DFT results

Calculations on Cs6OBr4 (R-3c) (-2.25% biaxial strain in the (10-10) plane, other dimensions held) with PBE0 yield a theoretical lowest direct band-gap energy E_dir of 3.896 eV. Calculations on Ge2NbO8Sc (#82) with r2SCAN meta-GGA (remark: doubtful: it includes the strain energy of another functional's geometry) yield an enthalpy of formation of -2.58 eV per atom. With GGA-PBE, we obtain for HfMoSi4 (Cmme) an enthalpy of formation of -0.38 eV per atom. Calculations on TaMoSe4 (tantalum molybdenum selenide) (#187) (+3% biaxial strain in the (0001) plane, other dimensions held) with PBE+D3(BJ) yield an average DOS within approximately ±0.2 eV of the Fermi level of 0.437 states/eV per atom, an E_strained − E_unstrained of 23.91 meV per atom and an average in-plane stress (tensile positive) of 5.986 GPa. Calculations on MnHgSSe (P3m1) (at 2 GPa) with GGA-PBE yield a theoretical VBM–CBM gap of 0.00 eV. Calculations on 9R-BaMnO3 with GGA-PBEsol (remark: not the ground state) yield a V/N of 12.8 Å^3/atom. Experiment gives BaMnO3 (R-3m) a volume of 12.93 Å³/atom (diffraction). Calculations on HfZrSnGeO8 (I-4) (on the lattice of HfZrTiGeO8) with GGA-PBE yield a theoretical VBM–CBM gap of 3.82 eV. Calculations on ordered CdS0.5Se0.5 (#156) (+1.5% biaxial strain in the (11-20) plane) with HSE06 hybrid DFT yield a theoretical VBM–CBM gap of 1.32 eV. With GGA-PBE, we obtain for Ga2Ge2O7 (Fd-3m) an enthalpy of formation of -1.51 eV per atom. Calculations on Co (Fm-3m) with GGA-PBEsol yield a cell parameter a of 3.476 Å, a theoretical density of 9.323 g/cc and a ⟨d_NN⟩ of 2.458 Å. Experimentally, it has a = 3.55 Å (fcc, 298 K) and a density of 8.7 g/cm³ (β, 293 K). Calculations on Sr2NbInO6 (strontium niobium indium oxide) (#225) (at 4.5 GPa) with GGA-PBE yield a V/N of 13.6 Å^3/atom. Experiment gives Sr2NbInO6 (P21/c) at ambient pressure a volume of 13.35 Å³/atom (diffraction). With GGA-PBEsol, we obtain for an ultrathin sheet of ordered W0.5Mo0.5Te2 (+1.6% biaxial strain in its plane) an ionisation energy of 4.90 eV. Calculations on ordered Hf0.5Zr0.5O2 (#65) (+2.25% shear strain between [100] and [010]) with GGA-PBE yield a ⟨d_NN⟩ of 2.100 Å, a distance from hafnium to the closest atom in its first coordination shell of 2.096 Å and a maximum first-shell Hf–neighbour separation r_max of 2.100 Å. Calculations on intermetallic Nd11Mn4In9 (#65) with GGA-PBE yield an enthalpy of formation of -0.28 eV per atom. Calculations on CoIr2PdSi4 (Pm) (at 12 GPa) with GGA-PBE yield a cell parameter a of 5.369 Å, a b lattice parameter of 3.229 Å, a cell length c of 6.110 Å, a theoretical density of 10.38 g/cc, a ⟨d_NN⟩ of 2.339 Å and an average nearest-neighbor distance at the 6-coordinate Pd site of 2.461 Å. Calculations on Mo3Fe3Sn2 (Amm2) (-1.2% uniaxial strain along [001]) with GGA-PBEsol yield an average DOS within approximately ±0.2 eV of the Fermi level of 0.631 states/eV per atom, a spin polarisation in the vicinity of the Fermi level of 2.31 %, a max. atomic spin moment m_s of 2.236 μ_B, an E_strained − E_unstrained of 1.255 meV per atom and a uniaxial stress (tension positive) of -2.138 GPa.